First-principles data

Calculations on YbPtGe (Pnma) with r²SCAN+rVV10 yield a D_calc of 12.96 g/cm3, a decomposition energy (negative if stable) of 6 meV per atom, a crystal binding energy relative to isolated atoms of 5.26 eV per atom and a total DOS at the Fermi energy of 0.96 per eV per atom.
With DFT (PBE), we obtain for the (100) surface of La3Sb (Pm-3m) a surface energy σ of 0.7 J/m².
With HSE with 33% exact exchange, we obtain for GeO2, doped with 10^17.5 cm⁻³ Al, grown at 800 °C with anion share 1 and 10^0 bar of hydrogen, annealed at 750 °C (remark: hydrogen from H2 or its compound with the anion, whichever gives it the lower chemical potential) an acceptor binding energy of 0.692 eV.
Calculations on TlBiO2(NO3)2 (P-1) with r²SCAN+rVV10 yield a total magnetic moment per atom of 0.0 μB/atom.
Calculations on a (110)-oriented surface of sulvanite-type Cu3TaTe4 with r²SCAN+rVV10 yield a VBM depth below vacuum (semi-local functional) of 4.59 eV and a semilocal EA of 3.34 eV.
Calculations on a (210)-oriented surface of MgPdPt (Pnma) with PET-MAD, on a structure that it relaxed and DFT didn't yield a ΔE_ads of C* (MLFF energy, MLFF-optimised geometry) of 2.12 eV.
Calculations on Nb3Os (Fm-3m) with PET-MAD, in a cluster expansion on structures that the potential relaxed and DFT didn't yield an ordering energy from an MLIP-based cluster expansion of 83 meV per atom.
Calculations on GaP on Si7Ge at +2.49% strain, cation first, with Al–Si pairs with HSE06 with PBE spin-orbit shift and PBE potential alignment (remark: positive if it keeps its carrier in the second material) yield a valence-band lineup of 1.18 eV and a conduction-band offset ΔEc of -0.0852 eV.
Calculations on H|Si1Ge1|H with 15×10¹² electrons per cm² with LDA (rigid bands) yield an electric-field-induced change in Eg of -20 meV, a voltage on the gate of 2.04 V and a capacitance-equivalent SiO₂ thickness of 1.68 nm.
With DFT (PBE), we obtain for CaBi2 (Cmcm) a V/N of 31 Å³/atom. Experimentally, it has a volume of 30.82 Å³/atom (diffraction).
Calculations on a (11-20)-oriented surface of BaInSiH (P3m1) with r²SCAN+rVV10 yield a surface energy σ of 0.9 J/m².
With DFT (r2SCAN), we obtain for NaInSi2O6 clinopyroxene an E_form of -2.6 eV per atom.